NbYO<sub>4</sub> in P2/c, No. 13
functional: DFT (PBEsol)
calculated band gap: 3.38 eV
lab value: NbYO4 (C2/c): optical gap 4.4 eV (at an unstated temperature, from Tauc plots of transmittance, on a single crystal)

InNiPd in P4/nmm, No. 129, with the lattice vectors of PdNiGe
functional: SevenNet-l3i5 (machine-learned potential)
remark: without LO-TO splitting
highest zone-center phonon: 271 cm-1

Pt4AgTi4Cu in Pmm2
functional: BLYP
density of states within about 0.4 eV of the Fermi level: 0.946 states/eV per atom

InZnF<sub>6</sub> in R-3, No. 148, shear strain of +3.6% between the [0001] and [1-100] directions
functional: DFT (PBEsol)
density of states within about 0.2 eV of the Fermi level: 0.963 states/eV per atom
energy relative to the unstrained cell: 1.881 meV/atom
shear stress: 1.202 GPa

ZnSr<sub>2</sub>Ba<sub>2</sub> in P4/mmm, No. 123
functional: DFT-LDA
density of states within about 0.2 eV of the Fermi level: 1.270 states/eV per atom

ZnAg<sub>2</sub>SiO<sub>4</sub> in Pc, No. 7, uniaxial strain ε = -0.5% along [001]
functional: HSE06 hybrid DFT
lowest optical phonon at the zone centre (negative if imaginary): 45.97 cm⁻¹

HfPt4 in I4/m
functional: r2SCAN meta-GGA
calculated band gap: 0.00 eV

Ir<sub>3</sub>V in Pmmn, No. 59
functional: DFT-LDA
volume: 13.5 Å³/atom
lab value: Ir3V (Pm-3m): volume 13.83 Å³/atom (diffraction)